How well do first-principles methods describe C7H5N (Pc)?

Volume. Measurements give 10.72 Å³/atom (135 K, diffraction). Calculations give 10.58 Å³/atom with HSE06+D3, 10.14 Å³/atom with r2SCAN+D3(BJ), 10.07 Å³/atom with r2SCAN+rVV10, 10.49 Å³/atom with PET-MAD-S 1.6+D3(BJ) (machine-learned potential), 9.72 Å³/atom with PET-OMAD-S+D3(BJ) (machine-learned potential), 10.16 Å³/atom with rVV10 and 10.29 Å³/atom with r2SCAN+D3(BJ)-ATM.